Calculated properties

monoclinic TaLuO4 (space group #4)
functional: DFT (PBEsol)
volume: 11.1 Å³ per atom
experimental value: TaLuO4 (P2/c): volume = 11.92 Å³/atom (diffraction)

tetragonal Ni2SrSi2 (space group #139), spin polarization neglected
functional: r2SCAN meta-GGA
volume: 16.7 Å³ per atom

alpha-AlAsO4
functional: DFT (PBE)
volume: 14.5 Å³ per atom
experimental value: volume = 13.63 Å³/atom (293 K, diffraction)

Li4CoFe3O8 (space group R-3m)
functional: r2SCAN meta-GGA
volume: 8.7 Å³ per atom